Computed values

rhombohedral ZnSiN2 in R3m, no. 160; GGA-PBEsol (remark: doubtful); static dielectric constant 10.9
rhombohedral Ac2SH4 in R-3m, no. 166; GGA-PBEsol; static dielectric constant 13.4
trigonal CaZn2O3 in P3m1, no. 156; GGA-PBEsol (remark: doubtful); static dielectric constant 9.8
wolframite-type MgWO4 in P2/c, no. 13, +1.5% uniaxial strain along [100], other dimensions held; GGA-PBEsol; static dielectric constant 13.9 [measured: unstrained MgWO4 (P2/c): static permittivity = 18 (298 K, eps11 component, 5-500 kHz)]
orthorhombic Rb2UO4 in Cmmm, no. 65; GGA-PBEsol; static dielectric constant 7.2
tetragonal Ca3AsBrCl2 in P4/mmm, no. 123; GGA-PBEsol; static dielectric constant 11.5
CaO6I2 in C2/c; GGA-PBEsol; static dielectric constant 19.7
double perovskite Ba2MgUO6; r²SCAN; static dielectric constant 18.3
trigonal GaAlP2 in P3m1, no. 156; GGA-PBEsol; static dielectric constant 11.6
monoclinic C12H30I4N2 in C2/m, no. 12, at 6 GPa; r2SCAN+D3(BJ)-ATM; static dielectric constant 5.9
orthorhombic Cs2AuSb in Cmcm, no. 63; GGA-PBEsol (remark: doubtful); static dielectric constant 12.9
orthorhombic Y3NbO7 in Pnma, no. 62; GGA-PBEsol; static dielectric constant 25.3
cubic Li2ZnTi3O8 in P213, no. 198; GGA-PBEsol; static dielectric constant 30.5 [measured: Li2ZnTi3O8 (alloy, P4332): static permittivity = 25.6 (microwave dielectric measurement)]
trigonal MgHg2F6 in P-31m, no. 162; GGA-PBEsol; static dielectric constant 8.9
tetragonal Na2GaBO4 in I-4, no. 82; GGA-PBEsol; static dielectric constant 9.1
tetragonal MgZnS2 in P-4m2, no. 115, +0.75% biaxial strain in the (001) plane; GGA-PBEsol; static dielectric constant 8.0
ZnPb2S2Se in C2; GGA-PBEsol (remark: doubtful); static dielectric constant 33.3
cubic double perovskite Ba2YNbO6, +1% uniaxial strain along [111], other dimensions held; GGA-PBEsol; static dielectric constant 90.3 [measured: unstrained Ba2YNbO6 (Fm-3m): static permittivity = 33 (at 1 MHz)]
β-UCdO4; GGA-PBEsol; static dielectric constant 14.8
trigonal Mg4S2SeTe in P3m1, no. 156, +2% biaxial strain in the (0001) plane, other dimensions held; GGA-PBEsol; static dielectric constant 8.0
monoclinic CsScH2P2O8 in P21/c, no. 14, +4.5% uniaxial strain along [100], other dimensions held; GGA-PBEsol; static dielectric constant 9.8
rhombohedral Ga4AlInN6 in R3, no. 146; GGA-PBEsol; static dielectric constant 10.7
tetragonal Cs2CdGeO4 in I-4, no. 82; GGA-PBEsol; static dielectric constant 15.3
cubic CsH in Pm-3m, no. 221; GGA-PBEsol; static dielectric constant 13.7
rhombohedral NaNCO in R3m, no. 160; GGA-PBEsol; static dielectric constant 4.4
InAlPAs in Pmm2, -1.5% uniaxial strain along [001]; GGA-PBEsol (remark: doubtful); static dielectric constant 13.1
RTP (RbTiPO5), at 10 GPa; r²SCAN; static dielectric constant 16.9 [measured: RbTiPO5 (orthorhombic, Pna21) at ambient pressure: static permittivity = 13 (single crystal, effective value)]
LiRhS2 in R-3m; GGA-PBEsol (remark: doubtful); static dielectric constant 28.8
orthorhombic Ga2AlPAs2 in Imm2, no. 44, -2% biaxial strain in the (010) plane; GGA-PBEsol (remark: doubtful); static dielectric constant 13.2
triclinic Mg10N4SeS3 in P1, no. 1; GGA-PBEsol (remark: doubtful); static dielectric constant 19.1
tetragonal LiBSe2 in I-42d, no. 122; GGA-PBEsol; static dielectric constant 8.5
rhombohedral Mg2SrUO6 in R-3, no. 148; r²SCAN; static dielectric constant 12.4